Computed values

At the DFT-PBE level, a chalcopyrite AlCuS2(110) slab (slab thickness = 9.4 Å) shows an ionization potential of 5.55 eV. According to DFT-PBEsol, Si4GeC3 (space group P-43m) has a volume of 12.7 A^3/atom. At the DFT-PBE level, GaIn3PSb3 (space group Cm) (remark: doubtful: it includes the strain energy of another functional's geometry) shows a ΔH_f of -0.08 eV per atom. At the DFT-PBE level, TiNbAl6 (space group Cmmm) shows an electronic density of states near the Fermi level (within about 0.4 eV) of 0.326 states/eV per atom. According to DFT-PBE, a neutral phosphorus-on-arsenic antisite defect (PAs) (site 3 of 3) in Be4Ca2As3P (space group P1) (50-site supercell, all Δμ = 0 relative to the elemental phases) has a formation energy of -0.32 eV. According to DFT (r2SCAN), the (010) surface of ScTaO4 (space group P-1) (10.2 Å film) has an electron affinity χ of 0.84 eV. At the HSE06@PBE level, Se substituting for N (site 3 of 4) in α-Si3N4 (space group P31c) (1 in 16) shows a computed width of the largest electronic gap close to E_F of 2.353 eV, a computed HOMO-LUMO gap of 1.442 eV, a net μ_spin per cell of 1 μB and a maximum atom-resolved spin moment of 0.187 μB. When undoped Si3N4 (P31c) is measured, the optical gap is 5.6 eV (powder, diffuse reflectance edge). At the SevenNet-0 (machine-learned potential) level, SnZrPb2O6 (space group P4mm) shows a volume of 14.7 A^3/atom. According to DFT (LDA), lead on the indium site (PbIn) in Al2GaInO6 (space group Cm) (substituted fraction x = 1/4) has a net μ_spin per cell of 0.926 μB and a maximum atom-resolved spin moment of 0.412 μB. According to DFT (LDA), an ordered Zr0.5Ti0.5S(110) slab (space group P4mm) (slab thickness = 7.4 Å) (remark: doubtful: it includes the strain energy of another functional's geometry) has a surface formation energy of 0.89 J m-2. According to PET-OMAD-S (machine-learned potential), monoclinic WMgO4 has a volume of 11.0 A^3/atom. As measured, WMgO4 (P2/c) has a volume of 11.00 Å³/atom (diffraction). At the DFT-PBEsol level, an In3La(111) slab (space group Pm-3m) (slab thickness = 10.8 Å) shows a surface formation energy of 0.84 J m-2.